formula; space group; case; functional; remark; result; observed
HgZn2SSe2; I-4m2; neutral S interstitial, 30-atom cell; HSE12; -; "computed largest energy gap near the Fermi level 1.897 eV; computed gap between the highest occupied and lowest unoccupied levels 1.897 eV"; -
K3NaP2O6F2; P-3m1; neutral vacancy on the F sublattice (V_F), 42 atoms per supercell; LDA; doubtful; computed largest energy gap near the Fermi level 1.803 eV; -
PbO; P6_3mc; Sb on the Pb site (Sb_Pb) (site 2 of 2), sublattice concentration 1/16; r2SCAN+rVV10; -; "computed largest energy gap near the Fermi level 1.532 eV; computed gap between the highest occupied and lowest unoccupied levels 0.000 eV"; undoped PbO (α, P4/nmm): band gap 1.96 eV (direct)
SiO2; P6_322; Li on the Si site (Li_Si), sublattice concentration 1/12; PBEsol; -; "computed largest energy gap near the Fermi level 4.983 eV; computed gap between the highest occupied and lowest unoccupied levels 0.079 eV"; undoped SiO2 (quartz, P3121): band gap 9.0 eV (approximate)
Ca3ZnO4; Pmn2_1; F on the O site (F_O) (site 3 of 3), sublattice concentration 1/16; PBEsol+D3; -; "computed largest energy gap near the Fermi level 2.267 eV; computed gap between the highest occupied and lowest unoccupied levels 0.000 eV"; -
HZn2BO4; P2_1; neutral vacancy on the B sublattice (V_B), 32 atoms per supercell; PBEsol; -; "computed largest energy gap near the Fermi level 1.546 eV; computed gap between the highest occupied and lowest unoccupied levels 0.641 eV"; undoped HZn2BO4 (P21): band gap 5.33 eV (powder, 295 K, diffuse reflectance)
Si9C; I-4; neutral vacancy on the Si sublattice (V_Si) (site 1 of 3), 30 atoms per supercell; HSE06; -; "computed largest energy gap near the Fermi level 0.349 eV; computed gap between the highest occupied and lowest unoccupied levels 0.349 eV"; -
Zr2Pd2InSb; I-42d; Co substituting for Pd, 1 in 8; HSE06; doubtful: the k-mesh, or the interpolation on it, may be too coarse; computed largest energy gap near the Fermi level 0.667 eV; -
cubic perovskite TlMnCl3; Pm-3m; O substituting for Cl, 1 in 18; HSE06; -; "computed largest energy gap near the Fermi level 2.931 eV; computed gap between the highest occupied and lowest unoccupied levels 2.931 eV; net spin magnetization integrated over the cell 1 Bohr magnetons; maximum site-projected spin moment 4.553 Bohr magnetons"; -
Mg4Zn4S7Se; Pm; -; LDA; -; "computed largest energy gap near the Fermi level 1.963 eV; computed gap between the highest occupied and lowest unoccupied levels 1.963 eV"; -
Rb2HgO2; I4/mmm; Cd on the Hg site (Cd_Hg), sublattice concentration 1/9; HSE06; -; "computed largest energy gap near the Fermi level 3.528 eV; computed gap between the highest occupied and lowest unoccupied levels 3.528 eV"; -
Ga3Al19In2Sb24; P3; well-separated dopants; r2SCAN+D3(BJ)-ATM; -; "computed largest energy gap near the Fermi level 0.838 eV; computed gap between the highest occupied and lowest unoccupied levels 0.838 eV"; -
HgTl2SnI4; C2/m; neutral He interstitial (He_i), 24 atoms per supercell; DD-r2SCANH; -; "computed largest energy gap near the Fermi level 2.510 eV; computed gap between the highest occupied and lowest unoccupied levels 2.510 eV"; -
Ga4Al4N7P; Cm; neutral P self-interstitial (P_i), 32 atoms per supercell; HSE12; -; "computed largest energy gap near the Fermi level 0.507 eV; computed gap between the highest occupied and lowest unoccupied levels 0.000 eV"; -
ordered Hg0.5Zn0.5S; Pmc2_1; -; LDA; -; "computed largest energy gap near the Fermi level 0.341 eV; computed gap between the highest occupied and lowest unoccupied levels 0.341 eV"; -
MgSnZn2O4; Cm; Ga substituting for Zn (site 2 of 2), 1 in 8; r2SCAN; -; "computed largest energy gap near the Fermi level 1.122 eV; computed gap between the highest occupied and lowest unoccupied levels 0.000 eV"; -
YSc2GaN4; Pm; neutral vacancy on the N sublattice (V_N) (next to 1 Ga, 1 Sc and 2 Y), 32 atoms per supercell; mTASK; -; "computed largest energy gap near the Fermi level 1.168 eV; computed gap between the highest occupied and lowest unoccupied levels 0.874 eV"; -
CsNaPbF6; P312; neutral F self-interstitial (F_i), 27 atoms per supercell; evGW0@r2SCAN; -; "computed largest energy gap near the Fermi level 7.937 eV; computed gap between the highest occupied and lowest unoccupied levels 7.937 eV"; -
AgNCO; P21/m; Se substituting for O, 1 in 8; rVV10; -; "computed largest energy gap near the Fermi level 2.386 eV; computed gap between the highest occupied and lowest unoccupied levels 2.386 eV"; -
Rb2Li4SbBi; Pmm2; neutral Rb vacancy (site 2 of 2), 32-atom cell; HSE06; -; "computed largest energy gap near the Fermi level 1.138 eV; computed gap between the highest occupied and lowest unoccupied levels 0.000 eV"; -
CaH2F4; Fddd; -; MS0; -; "computed largest energy gap near the Fermi level 8.485 eV; computed gap between the highest occupied and lowest unoccupied levels 8.485 eV"; -
hexagonal perovskite Ba5Ta4O15; -; S on the O site (S_O) (site 1 of 3), sublattice concentration 1/15; r2SCAN+D3(BJ); -; "computed largest energy gap near the Fermi level 2.541 eV; computed gap between the highest occupied and lowest unoccupied levels 2.541 eV"; undoped Ba5Ta4O15 (P-3m1): band gap 3.98 eV (powder, UV-vis diffuse reflectance)
monoclinic InVO4; C2/m; Mn on the In site (Mn_In) (site 2 of 2), sublattice concentration 1/4; HSE06; doubtful; computed largest energy gap near the Fermi level 2.515 eV; -
SrTa2O6; P4/mmm; -; HSE06; -; "computed largest energy gap near the Fermi level 3.564 eV; computed gap between the highest occupied and lowest unoccupied levels 3.564 eV"; SrTa2O6 (Pnma): band gap 4.4 eV (powder, diffuse-reflection absorption spectroscopy)
wolframite-type NiMoO4; P2/c; Bi on the Mo site (Bi_Mo), sublattice concentration 1/8; HSE06; not the ground state; "computed largest energy gap near the Fermi level 1.964 eV; computed gap between the highest occupied and lowest unoccupied levels 0.000 eV; net spin magnetization integrated over the cell 15 Bohr magnetons; maximum site-projected spin moment 1.726 Bohr magnetons"; undoped NiMoO4 (P2/c): band gap 1.7 eV (polycrystal, 295 K, optical reflectance edge)
K2SrThSe4; P2/m; neutral O interstitial (O_i), 32 atoms per supercell; PBEsol; -; "computed largest energy gap near the Fermi level 1.956 eV; computed gap between the highest occupied and lowest unoccupied levels 1.956 eV"; -
Cu2CdGeTe4; I-42m; Au on the Cu site (Au_Cu), Au doping level: 10%; ωB97X; -; "computed largest energy gap near the Fermi level 4.843 eV; computed gap between the highest occupied and lowest unoccupied levels 4.843 eV"; -
Ag2InAsTe4; I-4; -; r2SCAN+D3(BJ); -; "computed largest energy gap near the Fermi level 0.731 eV; computed gap between the highest occupied and lowest unoccupied levels 0.731 eV"; -
distorted perovskite CaHfS3; -; Bi on the Hf site (Bi_Hf), sublattice concentration 1/8; HSE06; -; "computed largest energy gap near the Fermi level 1.973 eV; computed gap between the highest occupied and lowest unoccupied levels 0.000 eV"; -
Ga3Al3PAs5; Pmm2; Hg on the Ga site (Hg_Ga) (next to 3 As and 1 P), sublattice concentration 1/6; r2SCAN; -; "computed largest energy gap near the Fermi level 1.099 eV; computed gap between the highest occupied and lowest unoccupied levels 0.000 eV"; -
Na2TeO3; P21/c; P substituting for O (site 3 of 3), 1 in 24; B3LYP; -; "computed largest energy gap near the Fermi level 2.261 eV; computed gap between the highest occupied and lowest unoccupied levels 1.937 eV; net spin magnetization integrated over the cell 1 Bohr magnetons; maximum site-projected spin moment 0.488 Bohr magnetons"; -
Sc2InGaN4; R3m; Sn substituting for In, 1 in 4; BEEF-vdW; -; "computed largest energy gap near the Fermi level 0.855 eV; computed gap between the highest occupied and lowest unoccupied levels 0.000 eV"; -